G₀W₀@r²SCAN (with r²SCAN's spin-orbit coupling added) predicts that spinel HgIn2S4 has a calculated spin-orbit-corrected G0W0 minimum direct gap of 1.81 eV and a calculated energy of the minimum direct gap above Eg in G₀W₀ with SO coupling of 0.24 eV. r²SCAN+rVV10 predicts that CoAu2Te5 (P21/m) has a density ρ of 9.07 g cm⁻³, an energy relative to competing phases of 37 meV atom⁻¹, a cohesion energy of 3.22 eV atom⁻¹ and an electronic DOS g(EF) of 0.36 per eV per atom. r2SCAN meta-GGA predicts that Y2Re2O7 (Fd-3m) has a K0 of 206 GPa. r²SCAN+rVV10 gives the (001) surface of AgIn2AsS2 (I-4m2) (remark: may be polar) a surface energy σ of 1.10 J m-2. r2SCAN meta-GGA gives CaFe2O4-type BaGd2O4 an altermagnetic (AM) stabilisation energy ΔE = min(E_non-AM) − min(EAM) of -1.7 meV per magnetic atom. r²SCAN+rVV10 gives CoRhZrTe6 (P21/m) (remark: the magnetic order is undecided) a net magnetization of 0.04 μB per atom. r²SCAN+U gives CrO2 (Pbcn) an average volume per atom of 9.4 Å³/atom. Experiment gives CrO2 (P42/mnm) a volume of 9.50 Å³/atom (diffraction). r2SCAN meta-GGA gives Y2ReFe3 (R-3m) a density ρ of 8.63 g cm⁻³, an energy relative to competing phases of 59 meV atom⁻¹, a cohesion energy of 4.97 eV atom⁻¹ and an electronic DOS g(EF) of 0.47 per eV per atom. HSEsol gives Na4Li5Cu5SiTe9 (C2221) a calculated bandgap energy of 1.42 eV. r²SCAN+rVV10 predicts that Sb2Se2S (R-3m) has a density ρ of 5.50 g cm⁻³, an energy relative to competing phases of 24 meV atom⁻¹ and a cohesion energy of 3.09 eV atom⁻¹. r2SCAN meta-GGA gives Zn3Fe2GeS8 (P-421c) a density ρ of 3.67 g cm⁻³, an energy relative to competing phases of 41 meV atom⁻¹ and a cohesion energy of 3.61 eV atom⁻¹. r2SCAN meta-GGA gives ZrFeSn2 (Pmma) a calculated bandgap energy of 0.00 eV.